Calculated properties

Ti2P4S in P-6m2 by DFT (LDA) → density of states within about 0.2 eV of the Fermi level 0.677 states/eV per atom
CoAuSn4 in C2/m, No. 12 by rev-vdW-DF2 → energy of formation 0.04 eV/atom
Sn2GeSiO8 in P1, No. 1 by DFT-PBEsol → energy of formation -1.92 eV/atom
TiMo2SnS8 in C2/m, No. 12, uniaxial [100] strain of +0.75% by DFT-PBEsol → longest distance from Mo to its first shell of neighbours 2.412 Å, mean transverse strain -0.147 %
Ag2H6SeSO10 in P1, No. 1 by DFT-PBEsol → density 3.555 g/cm³, mean distance to the nearest neighbour 1.356 Å, lattice constant a 5.573 Å, lattice constant b 5.578 Å, lattice constant c 8.032 Å, mean distance from the Ag site to its 6 nearest neighbours 2.504 Å
cubic perovskite KFeF3 by SevenNet-0 (machine-learned potential) (remark: not the ground state) → volume 14.6 Å³/atom; vs experiment: volume = 13.98 Å³/atom (diffraction)
NaLi6BiO6 in R-3m, No. 166 by MACE-MPA-0 (machine-learned potential) → lowest optical phonon at the zone centre (negative if imaginary) -102.1 cm⁻¹
Ga4Al3N7 in R3m, No. 160 by DFT-PBEsol → energy of formation -0.99 eV/atom